Simulation summary

(110) AlAs surface, thickness t = 6.1 Å; HSE06; EA 4.88 eV; vs measured: AlAs (zincblende, F-43m): electron affinity 3.5 eV (298 K)
Bi2Se3, sheet; PBEsol; EA 5.12 eV
orthorhombic GeS, two-dimensional (2D) nanosheet, 3-layer; rVV10; EA 3.61 eV; vs measured: GeS (Pnma): electron affinity 4.11 eV (photoemission ionisation energy minus band gap)
(10-10) Mg₄PBr₅ surface (P-62m, no. 189), thickness t = 20.4 Å; PBE+D3(BJ); EA 3.35 eV
(11-20) ScInO₃ surface (R3c, no. 161), thickness t = 8.2 Å; HSE06; EA 4.19 eV
MoSSe (Pm, no. 6), two-dimensional (2D) nanosheet, 2-layer; LDA (remark: doubtful); EA 4.42 eV
(010) ordered Ga₀.₈Al₀.₂As surface (Cm, no. 8), thickness t = 6.1 Å; PBE0@PBE; EA 4.19 eV
(11-20) PbBaS₂ surface (R-3m, no. 166), thickness t = 6.5 Å; PBEsol; EA 3.02 eV